compound; space group; case; theory; remark; result; measured
Fe4C3O; R-3m, no. 166; -; DFT-PBEsol; -; "density of states within about 0.2 eV of the Fermi level 0.896 states/eV per atom; spin polarisation near the Fermi level -43.24 %; largest spin moment on one atom 0.781 μB"; -
Pb2Pd2Sr; P4/nmm, no. 129; -; MS2; -; density of states within about 0.2 eV of the Fermi level 0.549 states/eV per atom; -
5H-VBaO3; -; -; DFT (r2SCAN); -; calculated band gap 0.0 eV; -
Sn3TeSeS4; -; isolated sheet; DFT (r2SCAN); -; "lattice constant a 6.531 Å; lattice constant b 11.31 Å; mean distance to the nearest neighbour 2.621 Å; height between the outermost atoms 3.441 Å"; -
LiCsSe; Cmcm, no. 63; -; DFT (r2SCAN); -; volume 39 Å³/atom; -
Hg7S2Te5; R3m; at 1 GPa; DFT (r2SCAN); -; change in volume -2.173 %; -
CuAg; R-3m, no. 166; ε_[0001] = -0.75%, uniaxial; DFT (r2SCAN); -; "density of states within about 0.2 eV of the Fermi level 0.273 states/eV per atom; mean Fermi velocity 12.82 10⁵ m/s; energy relative to the unstrained cell 0.428 meV/atom; uniaxial stress, positive in tension -1.221 GPa"; -
Mo4W3; Fmm2, no. 42; ε_[001] = +1.6%, uniaxial; PBEsol+DMFT; -; calculated band gap 0.0 eV; -
TaRb3Se4; I-43m, no. 217; -; hybrid DFT (HSE06); -; energy of formation -1.2 eV/atom; -
FeTiGe; P6_3/mmc, no. 194; -; DFT (r2SCAN); -; energy of formation -0.3 eV/atom; -
C3HClTe3; P2_1/c, no. 14; -; r²SCAN+D3(BJ); -; calculated band gap 1.1 eV; -
Cr2MgO4; Fd-3m, no. 227; -; hybrid DFT (HSE06); not the ground state; calculated band gap 4.1 eV; Cr2MgO4 (Fd-3m): band gap = 3.1 eV (nanostructure)